Calculated properties

Crystal & Symmetry & Case & Method & Volume [Å³/atom] & expt. \\
\hline
AuNdGe & P6$_{3}$mc & - & DFT-PBE & 23 & - \\
YHoO$_{3}$ & R32 & - & optB86b-vdW & 14 & - \\
Si4B28O29S14 & P1 & - & r2SCAN+rVV10 & 12 & - \\
U$_{5}$Si$_{3}$C & P6$_{3}$/mcm & no spin & DFT (r2SCAN) & 18 & - \\
UCsO$_{3}$Cl & C2/m & - & DFT (r2SCAN) & 24 & UCsO3Cl (P21/m): volume = 22.59 Å³/atom (296 K, diffraction) \\
γ-CuI & F$\bar{4}$3m & - & r2SCAN+rVV10 & 27 & volume = 27.74 Å³/atom (diffraction) \\
Au$_{2}$SbS$_{2}$ & C2/m & - & r2SCAN+rVV10 & 24 & - \\
Ba3CoFeO7 & I4mm & - & DFT (r2SCAN) & 14 & - \\
TcTaTe$_{4}$ & Pmmn & - & r2SCAN+rVV10 & 26 & - \\
Al$_{3}$ZnRh$_{3}$Ru & R$\bar{3}$m & - & DFT (r2SCAN) & 13 & - \\
K2CrCl4 & P4/mmm & - & r2SCAN+U+rVV10 & 29 & - \\
Cr$_{2}$MnO$_{5}$ & C2/c & - & r2SCAN+U & 10 & - \\
LiO3 & Cm & - & DFT (r2SCAN) & 9 & LiO3 (Imm2): volume = 9.78 Å³/atom (diffraction) \\
GaLiH$_{4}$ & I4$_{1}$/amd & - & DFT (r2SCAN) & 10 & - \\
ZnMo$_{3}$ & Pm$\bar{3}$n & - & DFT (r2SCAN) & 15 & - \\
FeMnF$_{8}$ & Imm2 & - & r2SCAN+U & 12 & - \\